crystal & space group & functional & V/N [Å³ per atom] & observed \\
\hline
Sc4InAl2GaN8 & P2/m & PET-OMAD-S (machine-learned potential) & 10.5 & - \\
lithium selenate & Cmcm & r2SCAN & 10.8 & Li2SeO4 (R-3): volume 12.41 Å³/atom (diffraction) \\
hafnium zirconium selenide (HfZr$_{3}$Se$_{8}$) & P$\bar{3}$m1 & PBE+D3(BJ) & 24.3 & - \\
RuCoNi & P21/m & PBEsol & 11.4 & - \\
tetragonal BaTiO3 & P4mm & PBE & 13.3 & volume 12.81 Å³/atom (298 K, diffraction) \\
ZnCdHg2S4 & P-42m & optB88-vdW & 24.7 & - \\
Mg$_{2}$SSe & R$\bar{3}$m & PBEsol & 18.8 & - \\
Sn$_{2}$TiSi$_{3}$O$_{12}$ & P2 & r²SCAN+rVV10 & 14.3 & - \\